Calculated properties

Compound, Symmetry, Case, Theory, Remark, Result, experimental value
RuN3O3Br, P63mc, -, LAK, doubtful: it includes the strain energy of another functional's geometry, formation energy from the elements -0.16 eV per atom, -
ZrWCrC, P-6m2, -, PBEsol+DMFT, -, largest paramagnetic-state d-shell local moment at long times 0.384 Bohr magnetons; maximum equal-time d-shell moment 1.947 Bohr magnetons; effective mass enhancement 1.180, -
C3H6N8O6, P-1, at 2 GPa, HSE06+D3(BJ), -, lowest ω_opt(Γ) (< 0 if imaginary) 43.43 cm-1, -
BaScLiTe3, P21/m, -, WC, doubtful: it includes the strain energy of another functional's geometry, formation energy from the elements -1.43 eV per atom, -
V4O9, Pnma, +1.5% uniaxial strain along [010], HISS, -, "maximum site-projected spin moment 0.833 Bohr magnetons; strain energy 2.333 meV atom⁻¹; uniaxial stress (+ tensile, − compressive) 4.276 GPa", -
zirconium dioxide, Pnma, -, GGA-PBEsol, -, calculated energy gap 4.27 eV, ZrO2 (P21/c): band gap 5.5 eV
InGa5BSb7, R3m, -, LDA, doubtful: it includes the strain energy of another functional's geometry, formation energy from the elements 0.04 eV per atom, -
Cr3Rh4, I4/mmm, +1.5% biaxial strain in the (001) plane, LAK, -, average DOS within approximately ±0.2 eV of the Fermi level 0.962 states/eV per atom, -
Ru4PtNi, Cm, Cm order with 38% unlike pairs, HSE, doubtful: it includes the strain energy of another functional's geometry, total energy with respect to the Amm2-ordered phase 12.95 meV atom⁻¹, -
K2Li2MoO4, C2/m, -, N12, -, maximum site-projected spin moment 1.586 Bohr magnetons, -
Pd9NiAg2, P4/mmm, -1% biaxial strain in the (001) plane, EAM (force field), -, strain energy 1.293 meV atom⁻¹; direction-averaged in-plane stress σ_ip (positive for tension) -1.448 GPa, -
CuFeBi, P4/nmm, -, HISS, -, average DOS within approximately ±0.2 eV of the Fermi level 0.214 states/eV per atom; spin polarisation near the Fermi level 17.72 %; maximum site-projected spin moment 3.049 Bohr magnetons, -
CeFeGa2, Cmcm, -, GGA-PBEsol, -, lowest ω_opt(Γ) (< 0 if imaginary) 55.19 cm-1, -
hexagonal close-packed lutetium, -, "+1.5% uniaxial strain along [11-20], other dimensions held", r²SCAN, -, "average DOS within approximately ±0.2 eV of the Fermi level 1.655 states/eV per atom; mean Fermi speed 3.021 10⁵ m/s; strain energy 1.956 meV atom⁻¹; uniaxial stress (+ tensile, − compressive) 1.358 GPa", -
PTe, Cmcm, -, rev-vdW-DF2, -, average DOS within approximately ±0.2 eV of the Fermi level 0.488 states/eV per atom, -
Ge3Si4C3, R3m, -, WC, -, calculated energy gap 0.00 eV, -
Cu3Au-type PtCu3, -, +3% uniaxial strain along [110], r²SCAN, -, calculated energy gap 0.00 eV, "unstrained PtCu3 (ordered L1_2, Pm-3m): band gap 0 eV (metallic, no gap)"
SrAuBi, P63/mmc, -, r²SCAN, -, bulk modulus K 47 GPa, -
ZrRuCoIn, F-43m, -, r²SCAN, -, formation energy from the elements -0.35 eV per atom, -
scheelite zirconium germanate, -, -1.5% biaxial strain in the (001) plane, r²SCAN, -, electron band mass 1.02 m_e, -
CdHg7S5Se3, P3m1, -, r2SCAN0, -, calculated E_g^dir 0.910 eV, -
Sc5Co4Sb, P4/mmm, spins ferromagnetic, HSE, -, total magnetic moment per atom 0.12 μB/atom, -
Ti2ZrC, P63/mmc, on the lattice of Ti2AlC, GGA-PBEsol, -, calculated energy gap 0.00 eV, -
Hf2CoRh, P4/mmm, -, LDA, -, V/N 15.5 Å^3/atom, -
titanium diselenide, R-3m, -, vdW-DF2, -, bulk modulus K 29 GPa, -
PbTe, P63/mmc, started as NiAs type, GFN1-xTB (tight binding), -, Voigt–Reuss–Hill shear modulus 39.87 GPa; E_Hill 104.8 GPa; stiffness matrix element C11 107.8 GPa; stiffness matrix element C12 75.48 GPa; stiffness matrix element C13 89.72 GPa; stiffness matrix element C33 147.6 GPa, "PbTe (Fm-3m): shear modulus 23.1 GPa; PbTe (cubic, Fm-3m): Young's modulus 56 GPa (polycrystal, 293 K)"
Ga5Sb2AsS3, Pmm2, -, PET-OMAD-S (machine-learned potential), without LO-TO splitting, ω_max(Γ) 402 cm-1, -
Nb3GaC2, P63/mmc, -, SevenNet-0 (machine-learned potential), -, Voigt–Reuss–Hill shear modulus 64.19 GPa; E_Hill 172.9 GPa; stiffness matrix element C11 261.9 GPa; stiffness matrix element C12 137.8 GPa; stiffness matrix element C13 153.8 GPa; stiffness matrix element C33 286.0 GPa, -
PbZn4S5, I4/mmm, -, r²SCAN, -, mass per unit volume 5.602 g/cm³; mean nearest-neighbour distance 2.456 angstrom; lattice constant a 3.817 angstrom; lattice constant c 25.60 angstrom; average Zn-site bond length (6 nearest neighbors) 2.631 angstrom, -
6H-silicon carbide, P63mc, +1.5% shear strain between [1-100] and [11-20], r²SCAN, -, calculated E_g^dir 3.509 eV, "unstrained SiC (3C, F-43m): smallest direct gap 6.0 eV (298 K)"
PbHg3SSe3, P3m1, -, r²SCAN, -, calculated energy gap 0.31 eV, -
CrFe3, Pm-3m, -, RPA@PBEsol, doubtful: it includes the strain energy of another functional's geometry, formation energy from the elements 0.13 eV per atom, -